Calculated properties

PET-MAD-S 1.6 (machine-learned potential) gives monoclinic Bi2O8TiW [C2] a modulus of rigidity (Hill average) of 46.77 GPa, a Hill Young's modulus E_H of 123.2 GPa, a Poisson's ratio ν_H in the Hill approximation of 0.317, an aggregate compressional wave velocity V_P of 4.560 km/s, a transverse sound velocity v_t of the polycrystalline aggregate of 2.363 km/s and a Debye characteristic temperature from elastic data of 336.2 K.
DFT (PBEsol) predicts that Y3Sc4N7 [R-3m] (R-3m order with 29% unlike pairs) has a ΔE relative to the R3m configuration of -0.136 meV per atom.
DFT-LDA predicts that B1 InN has a modulus of rigidity (Hill average) of 109.3 GPa, a Hill Young's modulus E_H of 273.0 GPa, an elastic modulus C11 of 300.0 GPa, an elastic modulus C12 of 121.8 GPa and an elastic modulus C44 of 125.3 GPa.
r2SCAN meta-GGA gives fluorite CaF2 (ε_biax = -0.5% in the (111) plane) a wavenumber of the lowest-lying optical phonon at the Brillouin zone centre (negative if imaginary) of 258.2 cm⁻¹ and a direction-averaged optical dielectric constant of 2.196. As measured, unstrained CaF2 (fluorite, Fm-3m) has an electronic permittivity of 2.06 (above 10^12 Hz).
MACE-MPA-0 (machine-learned potential) gives orthorhombic ordered Nb0.5Ta2.5ZrSi2 [Cmm2] a volume per atom of 16.9 Å^3/atom.
PET-OMat-S (machine-learned potential) gives Ag3Cu3SnGe [Pmm2] a volume per atom of 16.3 Å^3/atom.
LAK gives tetragonal B2Te5 [I4/m] a volume per atom of 29.7 Å^3/atom.
optB88-vdW gives VWGe2Si2 [P4/mmm] a density of states N(E) averaged over approximately E_F ± 0.2 eV of 0.368 states/eV per atom.
LDA (VWN) predicts that cubic CoIrMnSi [F-43m] has a magnetic moment of 1.25 μB per atom.
DFT (PBE) gives orthorhombic ordered Sn0.25Si0.75C [Amm2] (uniaxially strained by +1.5% along [001]) a unit-cell parameter a of 3.206 angstrom, a unit-cell edge length b of 6.431 angstrom, a unit-cell edge length c of 9.269 angstrom, a ρ_calc of 4.362 g/cm3, a nearest-neighbor distance averaged over all atoms of 1.929 angstrom and a shortest center-to-vertex distance in the Si coordination polyhedron of 1.858 angstrom.
revPBE predicts that anatase TiO2 [I41/amd] (-1% uniaxial strain along [001]) has a volume per atom of 11.8 Å^3/atom. Measurements on unstrained TiO2 (I41/amd) find a volume of 11.17 Å³/atom (diffraction).
MACE-MPA-0 (machine-learned potential) gives Ca2OsH6 [Fm-3m] (-1% biaxial strain in the (110) plane) (remark: without LO-TO splitting) a highest-frequency Γ mode without LO–TO splitting of 1918 cm⁻¹.
DFT (PBE) predicts that tetragonal Na4O4Rh [I4/m] has a ρ_calc of 3.434 g/cm3, a nearest-neighbor distance averaged over all atoms of 2.092 angstrom, a unit-cell parameter a of 7.277 angstrom, a unit-cell edge length c of 4.727 angstrom and an average Rh-site bond length (4 nearest neighbors) of 1.928 angstrom.
PET-OMAD-S (machine-learned potential) predicts that a sheet of ordered W0.5Mo0.5S2 (+1.5% in-plane biaxial strain) has a strain energy per atom of 6.851 meV per atom and an average in-plane stress σ_2D (+ tensile, − compressive) of 2.491 N/m.
r2SCAN+rVV10 predicts that hexagonal CSi [P-6m2] (+3.6% biaxial strain parallel to (0001), zero out-of-plane strain) (remark: doubtful) has a hole eff. mass (directional harmonic avg.) of 0.735 mₑ. In experiments on unstrained CSi (phase not stated), the hole mass is 1 m_e (mean value).
DFT (PBEsol) gives Nb6As5P [C2] (+3% biaxial strain in the (001) plane) a unit-cell parameter a of 4.986 angstrom, a unit-cell edge length b of 11.87 angstrom, a unit-cell edge length c of 7.591 angstrom, a ρ_calc of 7.534 g/cm3, a nearest-neighbor distance averaged over all atoms of 2.575 angstrom and a shortest center-to-vertex distance in the As coordination polyhedron of 2.579 angstrom.